{"compound": "BN (boron nitride)", "space_group": "Fmm2", "method": "PBE0@PBE", "calculated E_g [eV]": 5.37, "experiment": "BN (hexagonal, P63/mmc): band gap = 5.9 eV"}
{"compound": "MgAgAs-type LuNiSb", "method": "HSE03", "calculated E_g [eV]": 0.25}
{"compound": "O3-NaRhO2", "space_group": "R-3m", "method": "DFT-PBEsol", "calculated E_g [eV]": 1.19, "experiment": "band gap = 1.8 eV (298 K, UV-vis diffuse reflectance)"}
{"compound": "SiC", "space_group": "Imm2", "method": "DFT (LDA)", "calculated E_g [eV]": 0.23, "experiment": "SiC (α, P63mc): band gap = 3.03 eV"}